First-principles data

Q: What does r2SCAN with independent particles and G0W0's gap, at long wavelengths give for B1 barium oxide?
A: The independent-particle birefringence Δn in the long-wavelength limit is 0.000 and the static refractive index in the independent-particle approximation is 1.88.
When BaO (Fm-3m) is measured, the refractive index is 1.98 (rock-salt, at 589 nm).

Task: estimate the r²SCAN result for silver selenide (space group P4/nmm).
Answer: electron effective mass m* 0.24 m₀
As measured, Ag2Se (P212121) has an electron mass of 0.1 m_e (in equilibrium with selenium).

Task: estimate the r²SCAN result for MgTaON (space group P6_3mc).
Answer: net spin moment 0.0 μB/atom

Q: What does r2SCAN+rVV10 give for ordered Cs0.5Rb0.5PdTe2 (space group P2/c)?
A: The E_f is -0.7 eV atom⁻¹.

Q: What does r2SCAN+rVV10 give for NiTi2Te4 (space group C2/m)?
A: The net spin moment is 0.0 μB/atom.

Task: estimate the r2SCAN+U+rVV10 result for RbVBr3 (space group P6_3/mmc).
Answer: E_f -1.6 eV atom⁻¹

Q: What does optB86b-vdW give for PbBi2Po2Te2 (space group R-3m)?
A: The crystal density is 8.72 g/cm3 and the energy relative to competing phases is 21 meV atom⁻¹.

Q: What does derived from perturbation theory for the dielectric response (r2SCAN) give for K4HfTe3Cl2 (space group Cmcm)?
A: The maximum principal refractive index n_max is 3.09 and the max. principal BEC of Hf is 10.91 e.

Q: What does HSE06 give for AuGeSb2Se5 (space group P2/m)?
A: The calculated smallest valence-to-conduction band separation at the same k-point is 0.62 eV.

Q: What does r²SCAN give for CaIrH3 (space group Pm-3m)?
A: The net spin moment is 0.0 μB/atom.

Q: What does HSE06 give for MgZn2O3 (space group P-3m1)?
A: The calculated electronic band gap is 3.7 eV.
In the lab, MgZn2O3 (alloy, P63mc) shows a band gap of 3.99 eV (film, optical transmission).

Task: estimate the r2SCAN, of the electrons alone, at long wavelengths result for Rb2HgF4 (space group Fd-3m).
Answer: RI 1.470 and optical birefringence 0.000

Task: estimate the r²SCAN result for ScTaNi2Si2 (space group Pmn2_1).
Answer: net spin moment 0.0 μB/atom

Task: estimate the r²SCAN result for La2NiPdI (space group Cm).
Answer: crystal density 6.72 g/cm3, energy relative to competing phases 41 meV atom⁻¹, cohesive energy (E_coh) 4.48 eV atom⁻¹ and DOS at the Fermi level 0.55 per eV per atom

Q: What does r2SCAN+rVV10, from the Fermi surface give for Y2PdTe6 (space group C2/m)?
A: The mean free-carrier plasma frequency ωpl is 1.55 eV.

Task: estimate the r²SCAN result for CrB-type strontium monosilicide (space group Cmcm).
Answer: net spin moment 0.0 μB/atom